Simulation summary

| crystal | space group | system | method | remark | result | observed |
|---|---|---|---|---|---|---|
| YHfFe$_4$ | F$\bar{4}$3m | - | GGA-PBEsol | - | formation energy -0.19 eV per atom | - |
| NbW$_2$Mo | P2/m | -1% equibiaxial strain in (001) | TPSS | - | density of states within about 0.2 eV of the Fermi level 0.416 states/eV per atom; mean Fermi velocity 7.670 10⁵ m/s | - |
| rock-salt CrN | Fm-3m | -1% uniaxial strain along [111] | SevenNet-0 (machine-learned potential) | not the ground state | volume 9.0 Å³ per atom | unstrained CrN (Fm-3m): volume = 8.92 Å³/atom (diffraction) |
| TaGe | P6$_3$/mmc | - | r²SCAN | doubtful | density of states within about 0.2 eV of the Fermi level 0.463 states/eV per atom | - |
| VTi$_3$Si$_4$ | Pm | lattice fixed to that of HfTi$_3$Si$_4$ | DFT-LDA | - | density of states within about 0.2 eV of the Fermi level 0.562 states/eV per atom | - |
| Y$_2$ScGaAlN$_5$ | Cm | -1.5% strain applied along the [100] axis | PET-OMAD-S (machine-learned potential) | - | volume 11.6 Å³ per atom | - |
| CdSnSi2O7 | C2 | +1.5% biaxial strain in the (001) plane, other dimensions held | PBE0@PBE | - | calculated smallest direct gap 5.009 eV | - |
| CrTiCN | Pm | - | GGA-PBEsol | doubtful: two programs disagree under PBEsol | density of states within about 0.4 eV of the Fermi level 0.362 states/eV per atom | - |
| Cs$_2$Fe$_3$CoF$_{10}$ | P$\bar{1}$ | - | PBE+U | - | volume 17.2 Å³ per atom | - |
| RhCu | R-3m | at 12 GPa | PET-OMAD-S (machine-learned potential) | - | enthalpy relative to the Cmmm structure -103.4 meV/atom | - |
| MgScSe$_2$I | I$\bar{4}$m2 | pressurized to 4.5 GPa | DFT-LDA | - | lowest optical phonon at the zone centre (negative if imaginary) -35.43 cm⁻¹ | - |
| ordered Al$_{0.5}$Ga$_{0.5}$N | P3m1 | - | r²SCAN | - | calculated band gap 3.38 eV | - |
| rock-salt ZnO | Fm-3m | +2% biaxial strain in the (111) plane, other dimensions held | GGA-PBE | - | energy relative to the unstrained cell 8.914 meV/atom; mean in-plane stress, positive in tension 7.046 GPa | - |
| HfGe$_2$SiO$_8$ | P3 | - | GGA-PBE | - | electron effective mass 0.71 electron masses | - |
| tetragonal SrTiO$_3$ | - | - | vdW-DF | without LO-TO splitting | highest zone-center phonon 775 cm⁻¹ | SrTiO3 (cubic perovskite, Pm-3m): highest zone-centre phonon = 544 cm⁻¹ (single crystal, 300 K, infrared ellipsometry) |
| NbPBr | P-6m2 | - | PBE+D3(BJ) | - | volume 19.4 Å³ per atom | - |
| LiBiV4O12 | P-1 | at 7.5 GPa | GGA-PBEsol | doubtful | electron effective mass 1.87 electron masses | - |
| ordered Zn$_{0.25}$Cd$_{0.75}$S | Cm | - | GGA-PBEsol | - | calculated smallest direct gap 1.194 eV | - |
| BaPbTi$_2$O$_6$ | P4/mmm | (001) in-plane biaxial strain of -2.25%, no out-of-plane cell relaxation | LAK | doubtful: it includes the strain energy of another functional's geometry | energy relative to the unstrained cell 56.92 meV/atom | - |
| PtNiSi | F$\bar{4}$3m | - | r²SCAN | - | volume 14.4 Å³ per atom | - |
| Li2BaMgP2O8 | P-3m1 | - | GGA-PBEsol | - | volume 11.8 Å³ per atom | - |
| beta-Hg$_2$MoO$_4$ | - | +2.4% strain applied along the [001] axis | DFT-LDA | - | hole mass (harmonic mean over directions) 0.770 m_e | - |
| ordered Rb$_{0.5}$K$_{0.5}$TaO$_3$ | Amm2 | - | MACE-MPA-0 (machine-learned potential) | - | lowest optical phonon at the zone centre (negative if imaginary) -39.16 cm⁻¹ | - |
| Sr$_2$TiGeO$_6$ | Fm$\bar{3}$m | - | DFT-LDA | doubtful | hole mass (harmonic mean over directions) 1.079 m_e | - |
| GaSbAs2 | R3m | - | GGA-PBE | without LO-TO splitting | highest zone-center phonon 210 cm⁻¹ | - |
| NiAuGe$_2$ | Pmn2$_1$ | - | PET-OMat-S (machine-learned potential) | - | lowest optical phonon at the zone centre (negative if imaginary) -54.68 cm⁻¹ | - |
| FeCr$_2$O$_4$ | Fd$\bar{3}$m | - | GGA-PBE | doubtful | density of states within about 0.4 eV of the Fermi level 0.425 states/eV per atom; spin polarisation near the Fermi level 92.40 % | - |
| Sn$_3$Pb$_3$C$_4$Ge$_2$ | P3m1 | - | rev-vdW-DF2 | - | volume 21.7 Å³ per atom | - |
| ordered Sn$_{0.5}$Si$_{0.5}$O$_2$ | Cmmm | shear strain of +4.5% between the [010] and [100] directions | GGA-PBEsol | - | hole mass (harmonic mean over directions) 1.517 m_e; energy relative to the unstrained cell 3.909 meV/atom; shear stress 2.820 GPa | - |
| CsHgSb | P6$_3$/mmc | - | r²SCAN | - | lowest optical phonon at the zone centre (negative if imaginary) 26.63 cm⁻¹ | - |
| MgCuSe$_2$ | P3m1 | - | GGA-PBE | - | volume 23.9 Å³ per atom | - |
| VN | P6$_3$mc | (0001) in-plane biaxial strain of +1.5%, no out-of-plane cell relaxation | optB88-vdW | - | density of states at the Fermi level 0.545 states/eV per atom; mean Fermi velocity 2.130 10⁵ m/s; energy relative to the unstrained cell 6.107 meV/atom; mean in-plane stress, positive in tension 6.256 GPa | - |